* PtSnTe in Pca21, (100) surface, 9.7 Å film: BEEF-vdW theoretical bandgap energy 0.00 eV
* fluorite NpO2: HSE06 hybrid DFT theoretical bandgap energy 2.53 eV; vs experiment: NpO2 (Fm-3m): optical gap = 2.85 eV (give or take 0.1, at room temperature, by optical absorption, on an epitaxial film)
* InCuGeSe4 in C2: evGW@r2SCAN theoretical bandgap energy 1.71 eV; vs experiment: InCuGeSe4 (tetragonal): band gap = 1.26 eV
* Ga3AlBAs5 in Cm: HSE06 hybrid DFT theoretical bandgap energy 1.28 eV
* Zn6S2TeSe3 in P1: HSE06 hybrid DFT theoretical bandgap energy 2.39 eV
* CoPt2 in I4/mmm, (110) surface, 9.6 Å film: HSE03 theoretical bandgap energy 0.00 eV
* Sn2Au2Sb in Cmc21, (010) face, 12.6 Å thick layer: HSE12s theoretical bandgap energy 0.00 eV
* ordered In0.5Al0.5P0.25Sb0.75 in Cm, (010) face, 10.9 Å thick layer: HSEsol theoretical bandgap energy 1.23 eV
* ScY4La4 in I4/mmm, (101) face, 9.1 Å thick layer: vdW-DF3-opt1 theoretical bandgap energy 0.00 eV
* GaCo3Sc2 in P63/mmc: r2SCAN meta-GGA theoretical bandgap energy 0.00 eV
* Al2AgNaSe4 in I-4: B1WC theoretical bandgap energy 2.77 eV
* C40 TiSi2: HISS theoretical bandgap energy 0.00 eV; vs experiment: TiSi2 (ε): band gap = 0 eV (metallic, no gap)
* LuPtSn in P-62m, (10-10) surface, 12.8 Å film: HISS theoretical bandgap energy 0.00 eV
* Hg2MgSe3 in Imm2: DFT (PBEsol) (remark: doubtful: the gap is so narrow that the bands may be crossed or inverted) theoretical bandgap energy 0.07 eV
* Mo3CsTe3, (10-10)-cut slab, thickness of about 9 Å, with substitution of the outermost Cs by K: HSE06 hybrid DFT theoretical bandgap energy 0.00 eV
* Cd2Mg in Fmmm: TM theoretical bandgap energy 0.00 eV
* SrPdZn in Pnma: HSE06 hybrid DFT theoretical bandgap energy 0.00 eV
* Sc2Te3 in R-3: vdW-DF-cx theoretical bandgap energy 0.32 eV
* SnMgO2 in Pmm2, atomically thin sheet, 2-layer stack: HSE06 hybrid DFT theoretical bandgap energy 2.25 eV
* PbSr3Te4 in P4/mmm: r2SCAN meta-GGA theoretical bandgap energy 1.69 eV
* SrHN in Cmcm, (001) surface, 13.6 Å film: HISS theoretical bandgap energy 2.59 eV
* In3Zr2Sc in Cmmm, (100) face, 4.4 Å thick layer: HSE12+SOC theoretical bandgap energy 0.00 eV
* layered perovskite TiSr2O4: WC theoretical bandgap energy 1.98 eV; vs experiment: band gap = 3.52 eV (powder, 295 K, diffuse reflectance)
* ZnSr2Sb2 in Cmc21: r2SCAN+D3(BJ)-ATM theoretical bandgap energy 0.74 eV